First-principles data

Rb<sub>2</sub>BaCaF<sub>6</sub> (P2<sub>1</sub>, no. 4) was studied in DFT (LDA), where its density equals 4.13 g/cm³. HfNF (Fddd) was studied in DFT (r2SCAN), where its net magnetic moment equals 0.00 μB/atom. SrBrCl (Pnma, no. 62) was studied in an estimate of Eu²⁺'s light (r²SCAN+U ΔSCF and a learned potential's force constants), where its estimated Stokes shift of Eu²⁺ equals 0.20 eV and its estimated width of Eu²⁺'s emission band at 300 K equals 173 meV. Within DFT-PBEsol, fluorine on the (111) surface of silicon (remark: counted from the hydrogen-terminated face) is found to have an added surface stress of -0.386 N/m. Within DFT (r2SCAN), PrRh3Ge7 (R-3c) (anion: Ge) is found to have an energy of hydrolysis to GeH4 of -1.12 eV per H₂O. Within DFT (r2SCAN), PrGaGe (I4<sub>1</sub>md, no. 109) (remark: 4f moments left out) is found to have a net magnetic moment of 0.00 μB/atom. Experiment gives it a saturation moment per atom of 0.9833 μB (LaPtSi-type tetragonal, single crystal, 1.7 K, isothermal magnetisation). LaMgSi (I4/mmm, no. 139) was studied in DFT (r2SCAN), where its formation energy equals -0.58 eV/atom. Within DFT-PBE, NbRh (Pmma) is found to have a density of 10.23 g/cm³, an energy above competing phases of 5 meV/atom, a cohesive energy of 6.78 eV/atom and a states at Fermi level of 0.91 per eV per atom. TbNi2As2 (Pnma) (no spin) was studied in DFT (r2SCAN), where its volume equals 16.8 Å³/atom. Within DFT (r2SCAN), tetrasodium orthosilicate (C2/c, no. 15) is found to have a volume of 12.8 Å³/atom. In experiments on Na4SiO4 (P-1), the volume is 12.71 Å³/atom (diffraction). sodium hexafluoroplumbate (P-31m, no. 162) was studied in r²SCAN+rVV10, where its hole mass in the heaviest direction equals 23.11 mₑ, its holes' distance to the next band at their edge equals 0.17 eV, its electrons' least distance to the next band, among the states near their edge equals 5.00 eV and its holes' least distance to the next band, among the states near their edge equals 0.00 eV. Na<sub>5</sub>BrCl<sub>4</sub> (I4/mmm, no. 139) was studied in DFT (r2SCAN), where its electronic permittivity by r2SCAN equals 2.47. a 1.4 µm thick Al<sub>3</sub>InP<sub>4</sub> layer with a doping concentration of 3 × 10¹⁶ cm⁻³ was studied in VASP (mBJ) (remark: an upper limit), where its log10 of the tunnelling current at breakdown equals -20 A/cm². Within r²SCAN+rVV10, the (110) surface of BaIrP (P213) is found to have a work function of 1.98 eV. Cs<sub>2</sub>BeTiO<sub>4</sub> (F-43m, no. 216) was studied in DD-r²SCANH with spin-orbit coupling, where its excess of the least direct gap over the band gap by DD-r2SCANH equals 0.26 eV. The (311) surface of LaIr (Fm-3m) (another cut) was studied in DFT-PBE (remark: perhaps lowered by a distortion), where its surface energy equals 0.52 J/m2.